r2SCAN predicts that Sr2WTiO6 (C2/m) (-2.4% [100] uniaxial strain) has a V/N of 12 Å3/atom. PET-MAD-S 1.6 (machine-learned potential) predicts that MgAg2F8 (I422) has a V/N of 13 Å3/atom. MEAM (force field) gives D022 VPt3 (ε_biax = +1.2% in the (001) plane) a V/N of 15 Å3/atom. Experimentally, unstrained VPt3 (I4/mmm) has a volume of 14.36 Å³/atom (diffraction). PET-OMat-S (machine-learned potential) gives Zr4CoPdP2 (Pm) a V/N of 17 Å3/atom. SevenNet-0 (machine-learned potential) predicts that CaMoF6 (R-3m) has a V/N of 13 Å3/atom. rigid-ion Morse (force field) predicts that BaSr2Ti3O9 (P4/mmm) (ε_biax = -0.5% in the (100) plane) has a V/N of 12 Å3/atom. HSE06 gives ZrNiAgSi2 (I-4m2) a V/N of 15 Å3/atom. LDA gives C2H2N2S2 (Pbca) (at 1.5 GPa) a V/N of 12 Å3/atom. When C2H2N2S2 (Pbca) at ambient pressure is measured, the volume is 14.53 Å³/atom (296 K, diffraction). PET-OMat-S (machine-learned potential) gives ZrB (Pnma) a V/N of 14 Å3/atom. rev-vdW-DF2 predicts that AlBN2 (P3m1) has a V/N of 12 Å3/atom. PBEsol predicts that NbAlW2Ru4Co8 (I4mm) has a V/N of 12 Å3/atom. HSE06 predicts that Ti3Mo5 (P4/mmm) (ε_biax = +1.2% in the (110) plane) has a V/N of 16 Å3/atom.